Calculated properties

Calculations on CdMgSe2 (P3m1) (P3m1 ordering, 38% unlike pairs) with DFT-PBEsol yield a calculated bandgap energy of 1.16 eV.

With hybrid DFT (HSE06), we obtain for an ultrathin sheet of PbPS3 a calculated bandgap energy of 2.85 eV.

Calculations on Bi4As (I4/mmm) with PBE+rVV10L yield a calculated bandgap energy of 0.00 eV.

With WC, we obtain for Au3Pb2Sb3O8 (R32) a calculated bandgap energy of 0.00 eV.

With DFT (LDA), we obtain for Al2ScInO6 (P2_1/c) a calculated bandgap energy of 1.85 eV.

Calculations on Zn2NCl (R3m) (under biaxial strain of +1% in the (0001) plane) with PBE+D3(BJ) (remark: doubtful: the gap is so narrow that the bands may be crossed or inverted) yield a calculated bandgap energy of 0.05 eV. In the lab, unstrained Zn2NCl (Pna21) shows a band gap of 3.21 eV.

Calculations on Cs3BrI2 (C2/m) (at 6 gigapascals) with DFT-PBEsol yield a calculated bandgap energy of 3.52 eV.

Calculations on a sheet of HfSSe (+1.6% biaxial strain in its plane) with HSE06@PBE yield a calculated bandgap energy of 1.81 eV.

Calculations on In3CaNaP4 (P-43m) with DFT-PBE yield a calculated bandgap energy of 0.51 eV.

Calculations on In5P2As2Sb (I-4m2) with SCAN (remark: doubtful: so small a gap may close between the k-points) yield a calculated bandgap energy of 0.02 eV.

Calculations on wurtzite AlN (P63mc) (+1.5% biaxial strain in the (0001) plane) with HSE06@PBE yield a calculated bandgap energy of 5.07 eV. In experiments on unstrained AlN (2H, P63mc), the band gap is 6.2 eV (300 K).

Calculations on TiTa2Nb3N6 (P3m1) (+1.6% biaxial strain in the (0001) plane, other dimensions held) with DFT-PBEsol yield a calculated bandgap energy of 0.00 eV.